| crystal | symmetry | system | theory | remark | result | experiment |
|---|---|---|---|---|---|---|
| NiCoV2Si2 | R3m, rhombohedral | neutral vanadium on the Si site (next to 1 Co and 3 Ni), supercell of 24 atoms | GGA-PBEsol | - | density of states within about 0.4 eV of the Fermi energy 0.567 states/eV per atom; spin polarization near the Fermi level 0.98 %; total spin magnetic moment of the cell 0.482 μB; highest spin moment of any atom 0.133 μB | - |
| Al2AgNiRu | I4mm, tetragonal | Pt-on-Ag substitution, 1/5 substitution | GGA-PBEsol | - | density of states within about 0.4 eV of the Fermi energy 0.477 states/eV per atom | - |
| NbTi3(100) surface | I4/mmm, tetragonal | 3.9 Å thick | GGA-PBEsol | - | density of states within about 0.2 eV of the Fermi energy 1.482 states/eV per atom | - |
| breithauptite (NiSb) | P63/mmc | - | PET-OMat-S (machine-learned potential) | - | atomic volume 17.5 Å3/atom | volume 17.22 Å³/atom (diffraction) |
| In2Ga3As5 | C2 | (100) surface, 13.8 Å film | GGA-PBEsol | - | electron affinity χ 3.89 eV | - |
| Rb3BrI2(110) surface | P4/mmm, tetragonal | 9.1 Å thick | vdW-DF-C09 | doubtful: it includes the strain energy of another functional's geometry | surface energy γ 0.30 J m-2 | - |
| HfPt2S6 | P-31m | sheet, 2 layers | rVV10 | - | ionization energy 6.16 eV | - |
| Hf6Ta2TeSSe14 | - | neutral Hf vacancy (site 3 of 4) in a sheet, 24-atom cell | GGA-PBE | - | density of states within about 0.4 eV of the Fermi energy 0.280 states/eV per atom | - |
| Al2CS(11-20) surface | R-3m, rhombohedral | 8.0 Å thick | GGA-PBEsol | doubtful | density of states within about 0.2 eV of the Fermi energy 0.072 states/eV per atom | - |
| Fe2MoTi | P4/mmm, tetragonal | - | PET-OMat-S (machine-learned potential) | - | E_form -0.10 eV/atom | - |
| Zn2BeS2Se(11-20) surface | P3m1, trigonal | 7.5 Å thick | HSE06@PBE | - | ionization energy 6.62 eV | - |
| Ca4PSbO(100) surface | I4mm, tetragonal | 9.1 Å thick | HSE06@PBE | - | electron affinity χ 2.16 eV | - |